Calculated properties

We ran r²SCAN on TiTaAl<sub>2</sub> (Cmmm, #65) (remark: without LO-TO splitting) and found that its top zone-centre optical mode is 339 cm⁻¹.

We ran PBEsol on Au<sub>2</sub>HPS<sub>4</sub> (P1, #1) (remark: without LO-TO splitting) and found that its top zone-centre optical mode is 2451 cm⁻¹.

When RbAlPH (P6<sub>3</sub>mc, #186) (+1.5% isotropic strain within the (0001) plane) is calculated with r²SCAN (remark: without LO-TO splitting), the top zone-centre optical mode is 1705 cm⁻¹.

We ran r2SCAN+D3(BJ) on Li<sub>2</sub>LaAlO<sub>4</sub> (I-42m, #121) (+0.8% isotropic strain within the (110) plane) (remark: without LO-TO splitting) and found that its top zone-centre optical mode is 702 cm⁻¹.

We ran Stillinger-Weber (force field) on Cd<sub>2</sub>Hg<sub>3</sub>Zn<sub>3</sub>Se<sub>8</sub> (P3m1, #156) (remark: without LO-TO splitting) and found that its top zone-centre optical mode is 315 cm⁻¹.

We ran PBEsol on Cs<sub>3</sub>At<sub>2</sub>IBr<sub>3</sub>Cl<sub>3</sub> (Cm, #8) (cell parameters taken from Fr<sub>3</sub>At<sub>2</sub>IBr<sub>3</sub>Cl<sub>3</sub>) (remark: without LO-TO splitting) and found that its top zone-centre optical mode is 239 cm⁻¹.

When BeHg<sub>3</sub>TeS<sub>3</sub> (R3m, #160) (-2.4% axial strain in the [1-100] direction) is calculated with PBEsol (remark: without LO-TO splitting), the top zone-centre optical mode is 517 cm⁻¹.

When cubic zinc monoselenide (at p = 0.5 GPa) is calculated with HSE06 (remark: without LO-TO splitting), the top zone-centre optical mode is 206 cm⁻¹. Measurements on ZnSe (zinc blende, F-43m) at ambient pressure find a highest zone-centre phonon of 205 cm⁻¹ (powder, 300 K, Raman scattering).